- HfZrCN in Pmn21, #31, neutral zirconium-site vacancy (V_Zr), 32-atom cell, from the pure elements: MACE-MPA-0 (machine-learned potential) ΔEf 5.55 eV
- Cu3Au-type Ni3Pt: DFT-PBEsol density ρ 13.22 g/cm³, nearest-neighbor distance averaged over all atoms 2.545 Å, cell parameter a 3.599 Å, average distance d_avg from Ni to the 12 nearest atoms 2.545 Å, average distance d_avg from Pt to the 12 nearest atoms 2.545 Å; vs observed: a = 3.65 Å (L1_2)
- Al4GeO8(001) slab in C2/m, #12, 15.1 Å film: PBE0@PBE ionization energy 8.35 eV
- Ga2TeSe in Cm, #8, antimony substitutional on tellurium (Sb_Te) (site 2 of 3), 1 in 9: HSEsol total spin moment ms of the cell 1 Bohr magnetons, largest single-site spin moment (m_max) 0.182 Bohr magnetons
- Bi2Sb2STe2Se3 in Pm, #6: PBE+D3(BJ) (remark: doubtful: the gap is so narrow that the bands may be inverted) electron effective mass m* 0.14 mₑ
- MnReGe2 in P21: DFT-PBEsol mean atomic volume 13.8 Å3/atom
- Pb2BiSbS6 in C2/m, #12: DFT-PBE mean atomic volume 26.5 Å3/atom
- YBi3O4Cl4, two-dimensional crystal: DFT-PBEsol ΔHf -1.78 eV per atom
- A15 Nb3Al: DFT-PBE electronic density of states near the Fermi level (within about 0.4 eV) 1.318 states/eV per atom
- TaSnSe2S2, two-dimensional crystal: DFT-PBEsol electronic density of states near the Fermi level (within about 0.4 eV) 0.325 states/eV per atom, mixing enthalpy ΔH_mix with respect to TaSnS4 and TaSnSe4 in the same 2D structure -7.527 meV atom⁻¹
- MgZnO2 in R-3m: HSE06+D3(BJ) calculated largest spacing between adjacent energy levels near the Fermi level 4.416 eV, calculated energy gap between occupied and unoccupied states 4.416 eV; vs observed: MgZnO2 (alloy, P63mc): band gap 4.5 eV (film)
- ZrPtSi2 in Pmma, #51: DFT-PBE calculated E_gap 0.00 eV
- ScInN2(11-20) slab in R-3m, #166, 6.5 Å film: DFT-PBEsol electron affinity (EA) 4.22 eV
- SnGeO4 in Pmn21, #31: MACE-MPA-0 (machine-learned potential) ΔHf -1.76 eV per atom
- SnGeSi4 in P3m1, (11-20) surface, 4.0 Å film, hydrogen-capped: HSE06@PBE calculated E_gap 2.70 eV
- Mo2AsP3 in Cm, #8: DFT-PBEsol electronic density of states near the Fermi level (within about 0.4 eV) 0.324 states/eV per atom, mixing enthalpy with respect to C2/m MoP2 and C2/m MoAs2 28.69 meV atom⁻¹
- GaAlSb2(11-20) slab in P3m1, #156, 11.0 Å film: BLYP+D3 ionization energy 4.43 eV
- Sn2SSe in P21/m, #11, two-dimensional crystal, 1 layer: PBE+rVV10L cleavage energy Ecl 0.47 J m-2
- Sr2CuO4 in I4/mmm, (001) surface, 6.2 Å film: DFT-PBE (remark: doubtful) electronic density of states near the Fermi level (within about 0.2 eV) 0.491 states/eV per atom
- InAl in Pm, #6: DFT-PBEsol mean atomic volume 21.2 Å3/atom
- CoNi2Cu in Pmm2, #25: WC net magnetic moment μ 0.70 μB per atom
- K2TaBiO6 in Fm-3m, #225: WC (remark: doubtful: the cell and its end members may not have kept one structure) mixing enthalpy with respect to Pm-3m KTaO3 and Pm-3m KBiO3 2.213 meV atom⁻¹
- LiI in Fm-3m: HSE06@PBE calculated largest spacing between adjacent energy levels near the Fermi level 5.214 eV, calculated energy gap between occupied and unoccupied states 5.214 eV; vs observed: band gap 6.1 eV (rock salt, mostly low-temperature values)
- Sb2SeTe2 in C2/m, #12, bismuth substitutional on tellurium (Bi_Te) (6-fold site), 1 in 12: PBE+D3 calculated energy gap between occupied and unoccupied states 0.000 eV